Calculated properties

Formula & Symmetry & System & Method & Remark & Result & observed \\
\hline
orthorhombic ordered GaP$_{0.25}$As$_{0.75}$ & Amm2 & silicon-for-phosphorus substitution (Si$_{\mathrm{P}}$), 1 in 4 & PBEsol & - & computed largest eigenvalue gap in the neighborhood of the Fermi level 0.434 eV; computed electronic gap between occupied and empty levels 0.000 eV & GaP0.25As0.75 (alloy, F-43m): band gap = 1.72 eV (film, photoluminescence) \\
FeNi$_{3}$ & - & slab model of the (111) surface, about 10 Å thick, with Pt for the outermost Ni & LDA (VWN) & - & N(E) within ~0.2 eV of E$_{F}$ 0.864 states/eV per atom; highest spin moment of any atom 2.903 Bohr magnetons & - \\
Ti2IrPtSi4 & Pm & Hf substituting for Ti (site 1 of 2), under +1.5% of biaxial strain in the (100) plane (on the ordered crystal's own axes), 12.5% Hf & LAK & - & N(E) within ~0.4 eV of E$_{F}$ 0.424 states/eV per atom & - \\
tetragonal CuBiSeO & P4/nmm & (100) slab, 4.0 Å film & PBEsol+D3 & doubtful: it includes the strain energy of another functional's geometry & surface formation energy 0.9 J/m² & - \\
orthorhombic NiFe$_{3}$B$_{2}$ & Fmm2 & - & SCAN & - & N(E) within ~0.4 eV of E$_{F}$ 0.433 states/eV per atom; spin polarization near E$_{F}$ -37.48 %; highest spin moment of any atom 2.511 Bohr magnetons & - \\
LaYO3 & P-3m1 & - & PBEsol & - & computed largest eigenvalue gap in the neighborhood of the Fermi level 3.862 eV; computed electronic gap between occupied and empty levels 3.862 eV & - \\
CsRbPdBiAs & Amm2 & - & PBE & - & enthalpy of formation -0.4 eV per atom & - \\
orthorhombic AgMgN & Pnma & (010) slab, 7.1 Å film & vdW-DF-C09 & doubtful & work function Φ 4.1 eV & - \\
FeCo2Pt3 & P4/mmm & - & PBEsol & - & bulk modulus 246 GPa & - \\
tetragonal AgAuLa$_{2}$Sb$_{4}$ & P-4m2 & copper-for-silver substitution (Cu$_{\mathrm{Ag}}$), 1 in 4 & MACE-MPA-0 (machine-learned potential) & - & substitution energy 0.2 eV & - \\
trigonal GaAl$_{2}$P$_{2}$As & P3m1 & neutral aluminum vacancy (V$_{\mathrm{Al}}$) (next to 4 P), 24-atom cell, from the pure elements & PBE+D3(BJ) & doubtful: it includes the strain energy of another functional's geometry & formation energy E$_{f}$ 4.7 eV & - \\
cubic ordered InSb$_{0.25}$As$_{0.75}$ & P-43m & - & PBE & - & bulk modulus 45 GPa & - \\
monoclinic BiLiCl$_{4}$ & C2/m & free-standing 2D crystal, 1 layer & HSE06 & - & computed VBM–CBM gap 3.8 eV & - \\
rhombohedral Al$_{4}$CuPt & R-3m & (11-20) slab, 4.1 Å film & PBEsol & - & N(E) within ~0.2 eV of E$_{F}$ 0.619 states/eV per atom & - \\
monoclinic Zr$_{2}$HfN$_{2}$ & P2/m & - & PET-MAD-S 1.6 (machine-learned potential) & - & V/N 14 Å3/atom & - \\
α-lithium boron nitride & - & Zn incorporated on the B sublattice, 1 of 4 replaced & HSEsol & doubtful & total spin moment per cell 0.500 Bohr magnetons; highest spin moment of any atom 0.166 Bohr magnetons & - \\
orthorhombic IrO$_{2}$ & Cmmm & neutral oxygen vacancy (V$_{\mathrm{O}}$) (site 1 of 2), under +1% of biaxial strain in the (110) plane, 24-atom cell & PBEsol & - & average displacement of first-nearest-neighbor atoms away from the defect site -0.076 Å; largest host-atom relaxation distance 0.086 Å & - \\
rhombohedral InBAsBi & R3m & (11-20) slab, 8.3 Å film & WC & - & computed VBM–CBM gap 0.5 eV & - \\
monoclinic ordered BiSbS$_{1.5}$TeSe$_{0.5}$ & Cm & free-standing 2D crystal, 2 layers & SCAN & doubtful & ionisation energy 4.9 eV & - \\
D019 Ni$_{3}$Zr & P6$_{3}$/mmc & neutral zirconium vacancy (V$_{\mathrm{Zr}}$), 24-atom cell & AM05 & - & N(E) within ~0.4 eV of E$_{F}$ 1.161 states/eV per atom & - \\
hexagonal MoTiS$_{4}$ & P-6m2 & neutral sulfur vacancy (V$_{\mathrm{S}}$) (next to 3 Mo), 24-atom cell & optB88-vdW & - & N(E) within ~0.4 eV of E$_{F}$ 0.322 states/eV per atom & - \\
CdZn5O6 & P3m1 & - & SevenNet-0 (machine-learned potential) & - & V/N 13 Å3/atom & - \\
Si2CSn & Cm & - & r2SCAN & - & computed VBM–CBM gap 0.0 eV & - \\
MoAs2 & I4/mmm & (100) surface, 6.7 Å film & RPBE & doubtful: it includes the strain energy of another functional's geometry & surface formation energy 0.5 J/m² & - \\
monoclinic Al$_{8}$LaK & C2/m & - & PET-OMat-S (machine-learned potential) & - & arithmetic mean of the Voigt and Reuss shear moduli 26.83 GPa; E$_{VRH}$ 69.34 GPa & - \\
orthorhombic AlGa$_{2}$P$_{3}$ & Imm2 & - & HSE06@PBE & - & computed E$_{g}$^dir 2.693 eV & - \\
PdZnAl4 & R-3m & neutral Pd-on-Zn antisite, 24-atom cell & WC & - & N(E) within ~0.4 eV of E$_{F}$ 0.317 states/eV per atom & - \\
tetragonal ordered Sc$_{0.6}$In$_{0.2}$Al$_{0.2}$N & I4mm & (110) slab, 6.6 Å film & RPBE & doubtful: it includes the strain energy of another functional's geometry & surface formation energy 0.7 J/m² & - \\
monoclinic Ni$_{2}$Pt & P2/m & - & PBEsol & - & enthalpy of formation 0.0 eV per atom & - \\
In5GaN6 & P3m1 & neutral N vacancy (site 6 of 6), 36-atom cell & PBEsol & - & average displacement of first-nearest-neighbor atoms away from the defect site -0.052 Å; largest host-atom relaxation distance 0.150 Å & - \\
monoclinic Cu$_{6}$Ni & C2/m & - & PBEsol & - & V/N 11 Å3/atom & - \\
BaS & - & slab model of the (110) surface, about 11 Å thick, with Pb for the outermost Ba & GLLB-SC & - & computed E$_{g}$^dir 2.315 eV & - \\